First-principles data

r2SCAN meta-GGA predicts that ordered Si₀.₇₅Ge₀.₂₅O₂ (space group Pmmm, No. 47) has a density of 4.827 g/cc, an average distance from each atom to its closest neighbor of 1.780 Å, a lattice constant a of 2.719 Å, a b-axis lattice constant of 5.989 Å, a cell length c of 6.018 Å and a Si-site bond length averaged over the 6 nearest neighbours of 1.792 Å.

HSE06 hybrid DFT predicts that Zr₄NiCu (space group I422, No. 97) has a mean density of states in a window of roughly ±0.2 eV centred on EF of 0.700 states/eV per atom.

DFT (PBEsol) predicts that LiZnSeCl (space group R3m, No. 160) has a heat of formation of -1.19 eV/atom.

DFT (PBEsol) gives Ta₄AuSiC₂ (space group P6̄m2, No. 187) (remark: without LO-TO splitting) a highest phonon wavenumber at q = 0 (without LO–TO splitting) of 669 cm⁻¹.

DFT-LDA gives Be₄CdS₅ (space group I4̄m2, No. 119) a CBM effective mass of 0.42 mₑ.

AM05 predicts that TiHf₂V (space group F4̄3m, No. 216) has an average volume per atom of 18.0 Å³ per atom.

In the lab, ZnGeAs2 (I-42d) at ambient pressure shows a volume of 22.40 Å³/atom (diffraction). r2SCAN meta-GGA gives chalcopyrite ZnGeAs2 (space group I-42d) (at 2 GPa) an average volume per atom of 21.9 Å³ per atom.

r2SCAN meta-GGA gives Ta₂NiIrPt₂Zn₂ (space group C222, No. 21) (under biaxial strain of +1.6% in the (001) plane) (remark: without LO-TO splitting) a highest phonon wavenumber at q = 0 (without LO–TO splitting) of 225 cm⁻¹.

SevenNet-0 (machine-learned potential) predicts that Ir₂RhPt (space group I4̄m2, No. 119) has a heat of formation of 0.02 eV/atom.

PET-MAD-S 1.6 (machine-learned potential) predicts that ScPt₅Si (space group P4/mmm, No. 123) has a c44 of 69.34 GPa, a Hill-averaged Poisson ratio of 0.313, a polycrystalline longitudinal sound velocity of 4.281 km s⁻¹, a polycrystalline shear wave velocity of 2.233 km s⁻¹ and a θD from the mean sound velocity of 297.2 K.

As measured, Ni0.5Pt0.5 (alloy, Fm-3m) has an ordered moment of 0.28 μB (for Ni, magnetic diffuse neutron scattering). HISS predicts that PtNi (space group R3̄m, No. 166) has a mean density of states in a window of roughly ±0.2 eV centred on EF of 0.254 states/eV per atom, a spin polarisation of the electronic states near the Fermi level of 1.82 % and a maximum local spin moment of 1.193 Bohr magnetons.

PET-OMat-S (machine-learned potential) predicts that Ta₂RuNi (space group P4/mmm, No. 123) has a lowest zone-centre optic mode frequency (negative when imaginary) of 86.23 cm⁻¹.

r²SCAN+D3(BJ) gives CClF₃ (space group Cmc2₁, No. 36) (remark: without LO-TO splitting) a highest phonon wavenumber at q = 0 (without LO–TO splitting) of 1170 cm⁻¹.

PET-MAD-S 1.6 (machine-learned potential) gives K₅CuSbAs (space group R3m, No. 160) a c44 of 6.52 GPa and a Hill-averaged Poisson ratio of 0.284.

DFT (PBEsol) predicts that ordered SrBr₁.₇₅Cl₀.₂₅ (space group P4̄3m, No. 215) has a directionally averaged lattice thermal conductivity κL at 300 K of 1.018 W/mK and an orientation-averaged phonon thermal conductivity at 300 K for isotopically pure material of 1.020 W/mK.

DFT-LDA predicts that YScInN3 (space group P3m1) has a CBM effective mass of 0.47 mₑ.

PET-OMAD-S+D3(BJ) (machine-learned potential) gives Ba₂HfSe₄ (space group I4/mmm, No. 139) (under biaxial strain of +1.5% in the (001) plane) a lowest zone-centre optic mode frequency (negative when imaginary) of 22.06 cm⁻¹.

HSE06 hybrid DFT gives ordered InSb₀.₂₅P₀.₇₅ (space group Pm3̄m, No. 221) a calculated energy gap of 0.00 eV.

DFT (PBEsol) gives ordered Hf₀.₅Zr₀.₅Mn₂ (space group F4̄3m, No. 216) (under uniaxial strain of +0.5% in the [110] direction) a lowest zone-centre optic mode frequency (negative when imaginary) of 131.9 cm⁻¹.

r²SCAN+D3(BJ) predicts that CN2OS2 (space group P212121) (remark: doubtful) has a heat of formation of 0.14 eV/atom.

r2SCAN meta-GGA predicts that Cd₃Zn₃S₂Te₄ (space group P3m1, No. 156) has a calculated smallest valence-to-conduction band gap at the same k-point of 0.472 eV.

MACE-MPA-0 (machine-learned potential) gives GaAl₄N₃As₂ (space group R3m, No. 160) a heat of formation of -0.78 eV/atom.

DFT (PBEsol) gives Al₃Y (space group Pm3̄m, No. 221) (fixed Mg₃Y cell) (remark: doubtful) a Fermi-surface average of vF of 5.431 10⁵ m/s.

DFT (PBEsol) predicts that In₃Al₂AsSb₄ (space group R3m, No. 160) (under an applied pressure of 4.5 GPa) has an average volume per atom of 28.8 Å³ per atom.

In the lab, K3Sb (P63/mmc) shows a volume of 42.02 Å³/atom (diffraction). HSE06 hybrid DFT predicts that hexagonal K₃Sb has an average volume per atom of 43.3 Å³ per atom.

r2SCAN meta-GGA predicts that Cd₂HgZn₂Te₅ (space group R3m, No. 160) (remark: without LO-TO splitting) has a highest phonon wavenumber at q = 0 (without LO–TO splitting) of 186 cm⁻¹.

HISS predicts that Hf₂ZrTiN₄ (space group Pmm2, No. 25) has a calculated energy gap of 0.00 eV.

Measurements on ZnS (cubic, F-43m) at ambient pressure find a band gap of 3.68 eV (298 K). HSE06 hybrid DFT predicts that ZnS (space group P6₃mc, No. 186) (under an applied pressure of 10 GPa) has a calculated smallest valence-to-conduction band gap at the same k-point of 3.811 eV.

When unstrained TiNiGa (P-62m) is measured, a = 6.798, c = 3.167 Å (diffraction). r2SCAN meta-GGA gives TiNiGa (space group P6̄2m, No. 189) (under biaxial strain of +0.5% in the (101̄0) plane) a cell length c of 3.134 Å, a density of 7.122 g/cc, an average distance from each atom to its closest neighbor of 2.486 Å, a minimum first-shell distance around Ga of 2.410 Å, a longest Ga–neighbour distance in the first coordination sphere of 2.487 Å and a strain perpendicular to the (101̄0) plane of -0.419 %.

HISS predicts that Ca₂VO₃ (space group Immm, No. 71) (under uniaxial strain of +0.8% in the [010] direction) has a maximum local spin moment of 2.461 Bohr magnetons, a ΔE vs. the undeformed cell of 0.626 meV atom⁻¹ and a uniaxial stress (tension positive) of 2.018 GPa.

HSE06 hybrid DFT predicts that AuCd₂GaTe₄ (space group I4̄2m, No. 121) has a lowest zone-centre optic mode frequency (negative when imaginary) of 27.27 cm⁻¹.

DFT (PBEsol) predicts that Cu₃UO₄ (space group I4/mmm, No. 139) has an average volume per atom of 10.9 Å³ per atom.